Calculated properties

Sc2InN3 [C2/m] by PET-MAD-S 1.6 (machine-learned potential) -> V/N 12 Å^3/atom
baddeleyite-type TiO2 by SevenNet-l3i5 (machine-learned potential) -> V/N 10 Å^3/atom; vs observed: volume 8.68 Å³/atom (diffraction)